{"compound": "ordered YTa0.5Nb0.5O4", "space_group": "P2", "system": "pressure: 12 GPa", "method": "DFT (LDA)", "theoretical smallest direct gap [eV]": 3.730}
{"compound": "cubic AgTaO3", "system": "under biaxial strain of +4.5% in the (001) plane, other dimensions fixed", "method": "HSEsol", "theoretical smallest direct gap [eV]": 3.265}
{"compound": "Ba2LaNbO6", "space_group": "C2/m", "system": "under biaxial strain of -1.6% in the (010) plane", "method": "BLYP", "theoretical smallest direct gap [eV]": 3.284}
{"compound": "B1 AlN", "system": "under biaxial strain of +2% in the (111) plane, other dimensions fixed", "method": "HSE06@PBE", "theoretical smallest direct gap [eV]": 6.312, "observed": "AlN (F-43m): smallest direct gap = 5.93 eV (film, spectroscopic ellipsometry)"}
{"compound": "MgSn2O3", "system": "nanosheet", "method": "RPBE", "theoretical smallest direct gap [eV]": 2.562}
{"compound": "PbSnO3", "space_group": "R32", "method": "DFT-HSE06", "theoretical smallest direct gap [eV]": 2.483, "observed": "PbSnO3 (Fd-3m): band gap = 2.8 eV (powder, UV-vis diffuse reflectance)"}
{"compound": "YScO3", "space_group": "P3m1", "method": "DFT-HSE06", "theoretical smallest direct gap [eV]": 5.586}
{"compound": "CsSnClI2", "space_group": "Pmmm", "method": "PBEsol0", "theoretical smallest direct gap [eV]": 3.106}
{"compound": "rocksalt PbS", "system": "starting from the halite prototype", "method": "DFT-r2SCAN", "theoretical smallest direct gap [eV]": 0.673, "observed": "smallest direct gap = 0.41 eV (rocksalt, 300 K)"}
{"compound": "K5AgS3", "space_group": "P-62m", "system": "with the lattice vectors of K5AgSe3", "method": "DFT-HSE06", "theoretical smallest direct gap [eV]": 1.930}
{"compound": "wurtzite InP", "space_group": "P63mc", "system": "+1% biaxial strain in the (0001) plane", "method": "HSE03", "theoretical smallest direct gap [eV]": 1.355, "observed": "InP (P63mc): band gap = 1.42 eV (nanostructure, 300 K, photoluminescence)"}
{"compound": "Rb2Pd3Se4", "space_group": "Fddd", "method": "DFT-HSE06", "theoretical smallest direct gap [eV]": 2.027}
{"compound": "wurtzite AlP", "space_group": "P63mc", "system": "at 4 GPa", "method": "B3PW91", "theoretical smallest direct gap [eV]": 3.893, "observed": "AlP (F-43m) at ambient pressure: smallest direct gap = 3.6 eV (298 K)"}
{"compound": "BC2N", "space_group": "P2221", "method": "GW (G0W0@PBEsol)", "theoretical smallest direct gap [eV]": 3.527}
{"compound": "HfSnS4", "space_group": "P-3m1", "system": "+1% [11-20] uniaxial strain", "method": "HSE06@PBE", "theoretical smallest direct gap [eV]": 2.541}
{"compound": "rocksalt AgCl", "system": "under biaxial strain of +1.5% in the (110) plane", "method": "DFT (LDA)", "theoretical smallest direct gap [eV]": 2.567, "observed": "unstrained AgCl (Fm-3m): smallest direct gap = 5.15 eV (single crystal, direct transition at zone centre)"}